Computed values

W2MoS2Se4 [P3m1] / HSE06+D3(BJ) / theoretical lowest direct bandgap 1.238 eV
InAlTe2 [Pnma] / PBEsol / minimum optical phonon frequency ω_min at the Γ point (imaginary modes negative) 19.91 1/cm / reflectance at 589 nm 50.27 % / n at 589 nm 3.453 / Im(ñ) at 589 nm 2.819 / n at 193 nm 1.004 / Im(ñ) at 193 nm 2.353
BaEu2Cu6Al3 intermetallic [C2/m], +3.6% biaxial strain in the (010) plane / PBEsol / distance from Cu to its farthest first-shell neighbor 2.737 Å / relative change in the (010) interplanar spacing -1.885 %
SnSeS [P4/mbm] / HSE06 / theoretical VBM–CBM gap 0.00 eV; vs experiment: SnSeS (alloy, P-3m1): band gap 1.59 eV (nanostructure, diffuse reflectance)